Calculated properties

| Compound | Symmetry | Case | Functional | Remark | Result | experiment |
|---|---|---|---|---|---|---|
| Cu4PtAl5 | P4/mmm | - | GGA-PBEsol | - | lowest zone-centre optic mode frequency (negative when imaginary) 64.55 cm^-1 | - |
| Ti3AuN | P63/mmc | - | AM05 | - | D(E) averaged from about 0.2 eV below to about 0.2 eV above EF 0.862 states/eV per atom | - |
| Ga2Al2BAs5 | R3m | - | GGA-PBEsol | - | enthalpy of formation -0.2 eV/atom | - |
| InSn | P4/mmm | at 2 GPa | MACE-MPA-0 (machine-learned potential) | doubtful: it relaxed to a cell whose proportions differ from the given one's by over 8% | cell volume per atom 26 Å³/atom | - |
| scandium vanadate | Cmcm | - | HSE06 | - | computed minimum direct energy gap 4.581 eV | ScVO4 (I41/amd): optical gap 3.49 eV (77 K, lowest band of the luminescence excitation spectrum) |
| Mg2Zn2SeTe3 | Cm | on the lattice of Mg2Zn2STe3 | r²SCAN | without LO-TO splitting | highest optical phonon frequency at Γ 309 cm^-1 | - |
| Au2AsPS8 | C2 | - | vdW-DF2 | doubtful | hole effective mass (harmonic mean over directions) 1.945 m_e | - |
| sodium ozonide | P21 | at 5 GPa | r²SCAN | - | computed energy gap 0.0 eV | - |
| YAuOS | R-3m | - | SevenNet-l3i5 (machine-learned potential) | - | cell volume per atom 18 Å³/atom | - |
| Au3Ag4 | Immm | +3.6% uniaxial strain along [010] | r²SCAN | - | lowest zone-centre optic mode frequency (negative when imaginary) 28.27 cm^-1 | - |
| Li2GaAlO4 | I-4 | - | MACE-MPA-0 (machine-learned potential) | without LO-TO splitting | highest optical phonon frequency at Γ 696 cm^-1 | - |
| Nb6VAl | Cmmm | - | r²SCAN | - | D(E) averaged from about 0.2 eV below to about 0.2 eV above EF 1.100 states/eV per atom | - |